According to GGA-PBEsol, KRbMnF$_{5}$ in Pmmm has a volume of 17.8 Å³ per atom. At the GGA-PBEsol level, Cr5W4 in P-3m1 shows a volume of 13.3 Å³ per atom. At the GGA-PBEsol level, LiY$_{2}$Cu$_{2}$ in P4/mbm (P = 8 GPa) shows a volume of 18.4 Å³ per atom. As measured, CdGeP2 (I-42d) has a volume of 22.15 Å³/atom (diffraction). According to LAK, chalcopyrite cadmium germanium phosphide has a volume of 23.5 Å³ per atom. At the r²SCAN level, Ga$_{2}$Al$_{2}$NAs$_{3}$ in P$\bar{4}$m2 shows a volume of 19.5 Å³ per atom. According to r²SCAN, Nb2MoGa2 in P4/mbm has a volume of 16.1 Å³ per atom. At the LDA level, L21 Co$_{2}$FeSi (+3% [111] uniaxial strain) shows a volume of 10.5 Å³ per atom. According to r2SCAN+D3(BJ), carbonyl sulfide (COS) in R3m (P = 2 GPa) has a volume of 17.6 Å³ per atom. In experiments on Ni (Fm-3m), the volume is 10.94 Å³/atom (diffraction). At the r²SCAN level, nickel (Ni) in Pm$\bar{3}$n shows a volume of 10.7 Å³ per atom. According to optB88-vdW, GaBPAs in R3m ((0001) biaxial strain, ε = -1.2%) has a volume of 17.4 Å³ per atom. At the LDA level, CuIn5 in P4/mmm (-4.5% biaxial strain in the (100) plane) shows a volume of 21.5 Å³ per atom. At the GGA-PBEsol level, yttrium scandate (YScO$_{3}$) in Pmn2$_{1}$ shows a volume of 11.4 Å³ per atom. At the optB88-vdW level, CuInSTe in R3m shows a volume of 27.0 Å³ per atom. At the r²SCAN level, RuPtP in F-43m (+0.5% biaxial strain in the (110) plane) shows a volume of 14.5 Å³ per atom. According to PET-OMat-S (machine-learned potential), NbMo3Co3 in P-6m2 (-2.25% uniaxial strain along [11-20]) has a volume of 13.5 Å³ per atom. At the r²SCAN level, PdB in Cmcm shows a volume of 10.4 Å³ per atom. At the r2SCAN+D3(BJ) level, Sr$_{2}$TiIrO$_{6}$ in C2/m shows a volume of 11.9 Å³ per atom. At the GGA-PBEsol level, Nb$_{5}$Au$_{2}$ in I4/mmm shows a volume of 17.4 Å³ per atom. According to PET-OMat-S (machine-learned potential), Rh$_{4}$NiAl$_{5}$ in P4/mmm has a volume of 13.2 Å³ per atom. At the GGA-PBEsol level, vacancy-ordered double perovskite Rb$_{2}$SeBr$_{6}$ in Fm$\bar{3}$m (P = 4 GPa) shows a volume of 27.1 Å³ per atom. According to SevenNet-0 (machine-learned potential), Sc$_{4}$BSb$_{2}$ in I4/mmm has a volume of 21.8 Å³ per atom. According to MACE-MPA-0 (machine-learned potential), LaZn$_{2}$GaAl in Imm2 ((001) biaxial strain, ε = +0.5%) has a volume of 20.2 Å³ per atom. At the MACE-MPA-0 (machine-learned potential) level, Sn$_{3}$Ti$_{3}$CoSeS in P$\bar{6}$ shows a volume of 18.7 Å³ per atom. According to MACE-MPA-0+D3(BJ) (machine-learned potential), Hf1 S6 Sn1 Ti1 in R$\bar{3}$, #148 (R$\bar{3}$ atomic arrangement with 100% mixed pairs) (remark: doubtful: it relaxed to a cell whose proportions differ from the given one's by over 8%) has a volume of 20.8 Å³ per atom. As measured, SiO2 (P3221) has a volume of 12.54 Å³/atom (diffraction). At the GGA-PBEsol level, silica (SiO$_{2}$) in Ama2 shows a volume of 15.3 Å³ per atom. At the SevenNet-0 (machine-learned potential) level, BaBi$_{2}$Al$_{2}$O$_{7}$ in R32 (-3% [0001] uniaxial strain) shows a volume of 18.1 Å³ per atom. At the MACE-MPA-0+D3(BJ) (machine-learned potential) level, ZrTiS4 in P2/m (+1.5% biaxial strain in the (100) plane) shows a volume of 21.1 Å³ per atom. According to r2SCAN+D3(BJ), Ag$_{2}$CeN$_{2}$ in P$\bar{3}$m1 ((0001) biaxial strain, ε = +2.4%) has a volume of 15.1 Å³ per atom. At the r²SCAN level, Zr$_{6}$ZnSb$_{2}$ in P$\bar{6}$2m (P = 3 GPa) shows a volume of 21.4 Å³ per atom. According to GGA-PBEsol, Ca$_{3}$YNP$_{2}$ in Immm (-1.5% [001] uniaxial strain) has a volume of 21.5 Å³ per atom. According to MACE-MPA-0 (machine-learned potential), MnCuNi$_{2}$Al$_{4}$ in P4/mmm has a volume of 12.6 Å³ per atom. At the r2SCAN+rVV10 level, TaTiNbW$_{4}$Cr in R$\bar{3}$m (R$\bar{3}$m-ordered, unlike-pair fraction 0%) shows a volume of 15.7 Å³ per atom.